Calculated properties

crystal & space group & system & experimental value & method & remark & result \\
\hline
Sc2GaAl3N6 & Cm & -1% uniaxial strain along [001] & - & GGA-PBEsol & doubtful & directional harmonic mean hole mass ⟨1/m$_h$*⟩⁻¹ 2.485 m₀ \\
Zn2SeTe & R3m & - & - & GGA-PBEsol & - & bulk modulus B$_0$ 57 GPa \\
cubic MnPd$_2$Al & Fm-3m & lattice parameters set to MnCu$_2$Al values & - & GGA-PBEsol & without LO-TO splitting & highest Γ-point phonon frequency 336 cm^-1 \\
tetragonal TaNbS$_8$ & P422 & - & - & GGA-PBE & - & mean atomic volume 19.1 Å³/atom \\
tetragonal Co$_3$Cu$_3$Cd$_2$N$_2$ & P-4m2 & biaxially strained by +0.8% in the (001) plane & - & r²SCAN & doubtful & mean atomic volume 11.7 Å³/atom \\
monoclinic RbKH$_4$N$_2$ & Pm & +1.5% [100] uniaxial strain & - & r²SCAN & - & computed E$_g$ 2.58 eV \\
rhombohedral Cd$_5$SSe$_2$Te$_2$ & R3m & +1% [0001] uniaxial strain & - & Stillinger-Weber (force field) & - & mean atomic volume 29.6 Å³/atom \\
orthorhombic Ga$_4$P$_3$As & Amm2 & - & - & LDA & - & mean atomic volume 20.2 Å³/atom \\
tetragonal LuScTa$_2$O$_8$ & I-4 & - & - & LAK & - & effective mass of electrons 2.67 m₀ \\
orthorhombic InGa$_2$PAs$_2$ & Imm2 & - & - & r²SCAN & - & bulk modulus B$_0$ 71 GPa \\
HgAs2O6 & P-31m & - & - & GGA-PBEsol & - & static relative permittivity 13.4 \\
orthorhombic CuF$_2$ & Pbca & +1% [100] uniaxial strain & unstrained CuF2 (P21/c): volume 11.57 Å³/atom (diffraction) & MACE-MPA-0+D3(BJ) (machine-learned potential) & - & mean atomic volume 11.8 Å³/atom \\
orthorhombic In$_2$Ga$_2$AlSb$_5$ & Imm2 & biaxially strained by +3% in the (001) plane & - & GGA-PBE & - & first-shell Al bond distance (max.) 2.742 Å; relative change in the (001) interplanar spacing -2.949 % \\
LaCuMo2O6 & P4/mmm & - & - & CHGNet 0.3.0 (machine-learned potential) & doubtful: the cell is unstable against strain in DFT & elastic modulus C$_{44}$ 7.83 GPa; ν$_H$ 0.453; longitudinal wave speed c$_L$ in a polycrystal 5.358 km/s; aggregate shear-wave velocity V$_S$ 1.568 km/s; Θ$_D$ (elastic) 226.0 K \\
EuIn2IrSn2 & Cmcm & - & - & PBE+U & - & mean atomic volume 24.7 Å³/atom \\
rhombohedral BaZnSeTe & R3m & - & - & GGA-PBE & - & mean atomic volume 30.1 Å³/atom \\